Calculated properties

Q: What does PBEsol give for orthorhombic CaSc2TiO6 [Imm2] (remark: doubtful)?
A: The electron band mass is 3.64 m_0.

Q: What does LDA give for cubic SrTiO3 [Pm-3m]?
A: The electron band mass is 0.51 m_0.
Experimentally, it has an electron mass of 1.8 mₑ (roughly, a density-of-states mass, at light doping, below 9 K, from the electronic specific heat, on Nb-doped single crystals).

Task: estimate the LDA result for orthorhombic SnGeSe2 [Pmc2_1] (-1% uniaxial strain along [100]).
Answer: electron band mass 0.24 m_0

Q: What does PBE give for tetragonal ScInAlN3 [I4mm] (remark: doubtful)?
A: The electron band mass is 0.32 m_0.

Task: estimate the PBE result for Sr4ZrTi3O12 [Pmmm] (at 4 GPa).
Answer: electron band mass 0.59 m_0

Q: What does r2SCAN give for orthorhombic perovskite sodium zinc fluoride (-3% biaxial strain in the (001) plane)?
A: The electron band mass is 0.50 m_0.

Task: estimate the LAK result for ferroelectric orthorhombic hafnium dioxide (+4.5% shear strain between [100] and [010]).
Answer: electron band mass 1.93 m_0

Task: estimate the PBE+D3 result for rhombohedral Sb2STe2 [R3m].
Answer: electron band mass 0.52 m_0

Task: estimate the PBE result for monoclinic In3Ga2AlN6 [Cm] (+0.5% uniaxial strain along [001]).
Answer: electron band mass 0.08 m_0

Q: What does PBE give for wurtzite magnesium telluride (+1.5% biaxial strain in the (0001) plane, other dimensions held)?
A: The electron band mass is 0.17 m_0.

Q: What does PBE give for trigonal Mg8S7Se [P3m1] (+0.5% uniaxial strain along [0001])?
A: The electron band mass is 0.25 m_0.

Q: What does PBE give for orthorhombic BaCaZr2O6 [Pmm2]?
A: The electron band mass is 0.71 m_0.